Simulation summary

crystal  symmetry  functional  remark  result  lab value
AlBeRe2Si2  P4mm, tetragonal  r²SCAN  the magnetic order is undecided  total magnetic moment per atom 0.08 μB/atom  -
Na2SbAsTe4  P1  r²SCAN  -  E_form -0.47 eV per atom  -
SrAlSiH  P3m1  HSE  -  total magnetic moment per atom 0.00 μB/atom  -
TcSO6F  P21/c, monoclinic  r2SCAN+rVV10 with independent particles and HSE06's gap, at long wavelengths  -  static birefringence Δn (IPA) 0.287; independent-particle refractive index in the long-wavelength limit 1.93  -
CaCu5-type Fe5Y  P6/mmm, hexagonal  r²SCAN  -  energy relative to competing phases 21 meV atom⁻¹; total DOS at the Fermi energy 0.81 per eV per atom  -
K2O  Pnma  the Bethe-Salpeter equation (on r2SCAN's bands)  -  Eb^BSE (lowest singlet exciton) 0.601 eV; energy of the first bright exciton relative to the lowest singlet exciton 178 meV; total oscillator strength of the first bright excitonic transition 0.92 per nm³; oscillator strength of the first bright exciton along its strongest polarization direction 2.8 per nm³  -
Sc16O21  P-1, triclinic  r²SCAN  -  static dielectric constant ε0 19.1  -
MgLi2Si  P63mc, hexagonal  r²SCAN  -  E_form -0.28 eV per atom  -
TlK2Cl3  Cmmm, orthorhombic  HSE  -  theoretical direct band gap 4.54 eV; theoretical energy gap including spin-orbit interaction 3.47 eV  -
CdLi2GeO4  I-42m, tetragonal  DD-RSH-CAM with spin-orbit coupling  -  theoretical excess of the smallest direct bandgap over the fundamental bandgap at the DD-RSH-CAM level 0.18 eV  -
Ca3La2YO12B3  P1, triclinic  DD-r2SCANH with spin-orbit coupling  -  theoretical band-gap energy 7.09 eV  -
MgGeO3  R3c, rhombohedral  time-dependent r2SCAN  -  TDDFT principal electron energy-loss peak position 24.3 eV  -
ordered Cs0.5Li0.5Cl  P4/nmm, tetragonal  the Bethe-Salpeter equation (on r2SCAN's bands)  -  Eb^BSE (lowest singlet exciton) 1.009 eV; energy of the first bright exciton relative to the lowest singlet exciton 0.000 meV; energy of the first non-dark singlet exciton relative to the lowest singlet 0.000 meV; total oscillator strength of the first bright excitonic transition 7.87 per nm³; oscillator strength of the first bright exciton along its strongest polarization direction 11.8 per nm³; exciton singlet–triplet splitting 244.9 meV  -
Sn2Au2Mg  P-4m2, tetragonal  r²SCAN  -  planar-surface αs 26 %; −ε1/ε2 at 555 nm 1.89; R(555 nm) 80 %; luminous transmittance in daylight (10 nm film) 45 %; variation of reflectance R with polarisation at 555 nm 0 points  -
OsZrSb  F-43m, cubic  r²SCAN  -  total magnetic moment per atom 0.00 μB/atom  -
wurtzite LiF  -  r²SCAN  -  theoretical band-gap energy 8.58 eV  LiF (Fm-3m): band gap 13.6 eV (direct, at zone centre)
CaLu2H4O2  Imm2  r²SCAN  -  ion-clamped dielectric constant (r²SCAN) 4.45  -
HgLi2I4  Pm, monoclinic  r2SCAN with spin-orbit coupling  -  r²SCAN conduction-band-edge Rashba constant 0.36 eV Å; proportion of conduction band edge spin polarization along one axis, r2SCAN meta-GGA 76 %; r²SCAN-calculated overall uniaxial share of spin polarisation at the conduction band edge 76 %; ΔE_valley (VBM, r2SCAN) 0.000 meV  -
ZnBa2N2  I4/mmm, tetragonal  r2SCAN+rVV10 with independent particles and HSE06's gap  -  high-frequency dielectric constant ε∞ in the independent-particle approximation 6.25; polarization anisotropy of the absorption onset 0.59 eV; theoretical maximum solar cell efficiency for a film 500 nm thick 24.6 %; abs. coeff. (589 nm) 7.97 per μm  -
Ca2Cu12Al5  R-3m  r²SCAN  -  planar-surface αs 26 %; −ε1/ε2 at 800 nm 1.28; R(800 nm) 82 %; luminous transmittance in daylight (10 nm film) 33 %; variation of reflectance R with polarisation at 800 nm 1 points; ratio of the second-largest to the largest principal plasma energy 0.94  -
RhSc3C4  Immm, orthorhombic  r2SCAN+rVV10  -  density 5.16 g/cc; energy relative to competing phases -35 meV atom⁻¹; E_coh 6.80 eV per atom; total DOS at the Fermi energy 0.30 per eV per atom  -
alpha-VNaO3  -  r²SCAN  -  E_form -2.50 eV per atom  formation enthalpy -1191.6 kJ/mol (monoclinic, 298 K)
AlSr2LiSi2  Pmc21, orthorhombic  r²SCAN  -  atomic volume 23.6 A^3/atom  -
Nb3InPb2O10  Pmc21, orthorhombic  r²SCAN  -  me* 0.69 m₀  -
KYC2N4  R-3m, rhombohedral  r²SCAN  -  total magnetic moment per atom 0.00 μB/atom  -
Na2AuP  Cmcm  r²SCAN  -  static dielectric constant ε0 23.9  -
LiMgVO4  Cmcm  HSE  -  theoretical direct band gap 5.21 eV  band gap 3.43 eV (powder, UV-Vis diffuse reflectance)
TiZnNa2O4  P2/c, monoclinic  r²SCAN  -  ion-clamped dielectric constant (r²SCAN) 4.05  -
HfCa2S4  Cmmm, orthorhombic  r2SCAN+rVV10  -  E_form -2.19 eV per atom  -
Zr2BeSi  Amm2  a learned potential, on a structure that the potential relaxed and DFT didn't  -  MLIP-relaxed volume (no DFT relaxation) 16.80 A^3/atom; MLFF formation energy E_form of the MLFF-optimised structure without DFT re-optimisation -0.666 eV per atom; MLIP energy above competing phases (MLIP-relaxed structure, no DFT relaxation) 8 meV atom⁻¹  -
Pb5Ti6O21Se2  R-3m, rhombohedral  r²SCAN  -  total magnetic moment per atom 0.00 μB/atom  -
Al2La3Ge2  Immm, orthorhombic  r²SCAN  -  total magnetic moment per atom 0.00 μB/atom  -